Calculated properties

compound	space group	system	experimental value	theory	remark	result
Zr3As4	I-43d	-	-	DFT (r2SCAN)	-	DOS within ~0.4 eV of EF 0.208 states/eV per atom
ilmenite-type magnesium metagermanate	-	-	MgGeO3 (Pbca): optical gap = 5.68 eV (polycrystal, 295 K, diffuse reflectance)	hybrid DFT (HSE06)	-	computed bandgap 6.01 eV
ordered Ti0.5Zr0.5Zn	P4/mmm	-	-	r2SCAN+SOC	-	computed bandgap 0.00 eV
RhPt2Zn	Cmmm	-1.5% biaxial strain in the (001) plane	-	DFT (PBEsol)	doubtful	E_strain 9.788 meV atom⁻¹